B2 Fe1 Ni1 in Amm2, uniaxial strain ε = -1.2% along [010] by PBE => total magnetic moment per atom 0.2 μB/atom
rock-salt indium monoarsenide in Fm-3m by LDA => average volume per atom 22 Å³/atom [experiment: InAs (F-43m): volume = 27.79 Å³/atom (diffraction)]
Sc2Ge2O5 in P-3m1 by vdW-DF-C09 => average volume per atom 13 Å³/atom
Li2NiZrO4 in C2/m, -2.4% uniaxial strain along [010] by PW91 => average volume per atom 10 Å³/atom